DFT results

Crystal & Symmetry & Theory & Volume [Å3/atom] & measured \\
\hline
NbZr$_3$As$_4$ & Pm-3m & DFT-r2SCAN & 20.0 & - \\
Gd2MgZrO6 & P21/c & r2SCANh & 12.4 & - \\
Ag2BeSnTe4 & I-42m & r2SCAN+rVV10 & 29.8 & - \\
Mg$_2$AlO$_5$B & Pbam & r2SCAN+rVV10 & 8.8 & - \\
Y4CoAu3Pb4 & P-43m & DFT-PBEsol & 24.7 & - \\
Sr2ZnAsN & P4/mmm & DFT-r2SCAN & 21.7 & - \\
Ir$_{11}$La$_4$ & P-3m1 & DFT-r2SCAN & 18.7 & - \\
MoTi$_7$N$_8$ & Immm & DFT-r2SCAN & 9.6 & - \\
SnZnHgCuLi$_3$SiS$_8$ & P1 & DFT-r2SCAN & 20.6 & - \\
W$_2$NaRb$_2$CsS$_8$ & P-3m1 & HSE06+D3 & 29.1 & - \\
AlZnSe$_2$ & P-3m1 & r2SCAN+rVV10 & 23.8 & - \\
PaV26 & Im-3m & DFT-r2SCAN & 13.8 & - \\
K$_4$ZnAs$_2$ & R$\bar{3}$m & HSE06+D3 & 34.2 & volume = 36.67 Å³/atom (293 K, diffraction) \\
TeSe3 & P3121 & r2SCAN+rVV10 & 28.8 & - \\
Al$_2$Be$_3$ZnAg$_2$Te$_8$ & P-4 & r2SCAN+rVV10 & 26.9 & - \\
GaGeH3CO3 & P-1 & r2SCAN+D4 & 12.4 & - \\
PbNi$_2$V$_2$O$_8$ (lead nickel vanadate) & R-3 & r2SCAN+U & 12.0 & - \\
GaRbO$_2$ & Pbca & DFT-r2SCAN & 16.2 & - \\
Hf$_2$GaGeTe$_2$ & P6$_3$/mmc & r2SCAN+rVV10 & 24.1 & - \\
MoAc$_2$O$_6$ & I4$_1$/acd & DFT-r2SCAN & 16.4 & - \\
Nd$_2$B$_2$C$_2$TeSe & Aea2 & r2SCAN+rVV10 & 17.1 & - \\
Re$_3$WC$_2$ & Pmn2$_1$ & DFT-r2SCAN & 11.7 & - \\
Sn$_8$Fe$_2$MnNb & P422 & r2SCAN+rVV10 & 20.4 & - \\
AlCuCo$_2$ & I4/mmm & DFT-r2SCAN & 11.8 & - \\
VRu2Ir2 & C2/c & DFT-r2SCAN & 13.7 & - \\
Cd$_{19}$Te$_{15}$Se$_4$ & P3 & r2SCAN+rVV10 & 34.0 & - \\
KSn30TcSe32 & P1 & r2SCAN+rVV10 & 27.1 & - \\
PaB$_2$ & P6/mmm & DFT-r2SCAN & 12.0 & - \\
W$_3$VNi$_2$Cu$_2$O$_{16}$ & P2 & DFT-r2SCAN & 10.3 & - \\
Bi$_2$Na$_3$O$_6$ & P2/c & r2SCANh & 14.4 & - \\
TaCa$_2$N$_3$ & C2/c & DFT-r2SCAN & 15.8 & - \\
HgCuTeI & Pmma & HSE06+D3 & 29.9 & - \\